Computed values

[GFN1-xTB (tight binding)] HfSi5C6 (space group P3m1, no. 156): computed minimum direct band gap = 1.377 eV
[GW (G0W0@PBE)] B3N2P (space group Imm2, no. 44), +1.5% [001]/[100] shear strain: computed minimum direct band gap = 1.765 eV
[DFT-PBE] InGaN2 (indium gallium nitride) (space group P-4m2, no. 115): computed minimum direct band gap = 0.351 eV; vs experiment: In0.5Ga0.5N (alloy, wurtzite, P63mc): band gap = 1.75 eV (film, 295 K, optical absorption)
[DFT (LDA)] HfO2 (space group P42/nmc), -3% biaxial strain in the (001) plane, other dimensions held: computed minimum direct band gap = 4.564 eV; vs experiment: unstrained HfO2 (phase not stated): smallest direct gap = 5.9 eV
[HSE03] InGaS2 (indium gallium sulfide), ultrathin sheet, keeping the InGaSe2 lattice: computed minimum direct band gap = 2.244 eV
[r2SCAN0] Tl3VSe4 (thallium vanadium selenide) (space group I-43m, no. 217), biaxial ε_∥ = -4.5%, (001) plane: computed minimum direct band gap = 2.748 eV
[HSE06+D3(BJ)-ATM] lanthanum arsenate (space group I4_1/amd, no. 141), at 8 GPa: computed minimum direct band gap = 6.398 eV
[DFT-PBE] ScGaAl2N4 (scandium gallium aluminum nitride) (space group Pm, no. 6), uniaxial strain ε = +0.75% along [010]: computed minimum direct band gap = 3.222 eV
[HSE06@PBE] InAl5N6 (indium aluminum nitride) (space group P3m1, no. 156), under biaxial strain of -2.4% in the (0001) plane, other dimensions fixed: computed minimum direct band gap = 2.680 eV
[DFT-PBE] ferroelectric LiTaO3 (space group R3c), -1.5% uniaxial strain along [11-20]: computed minimum direct band gap = 3.791 eV; vs experiment: unstrained LiTaO3 (R3c): smallest direct gap = 4.9 eV (298 K)
[DFT-r2SCAN] Sc3GaAlN5 (scandium gallium aluminum nitride) (space group I4mm, no. 107): computed minimum direct band gap = 0.748 eV
[DFT (LDA)] ilmenite-type magnesium metastannate, at 5 GPa: computed minimum direct band gap = 3.156 eV
[SCAN] SrPbHf2O6 (strontium lead hafnium oxide) (space group P4/mmm, no. 123): computed minimum direct band gap = 3.665 eV
[DFT-PBEsol] GeSi3 (space group R3m, no. 160), biaxial ε_∥ = -3%, (0001) plane (remark: doubtful: the gap is so narrow that the bands may be crossed or inverted): computed minimum direct band gap = 1.348 eV
[DFT-HSE06] KScSn2O6 (potassium scandium tin oxide) (space group Amm2, no. 38): computed minimum direct band gap = 3.883 eV
[PBEsol+D3(BJ)] Cd4SSeTe2 (space group P-42m): computed minimum direct band gap = 0.363 eV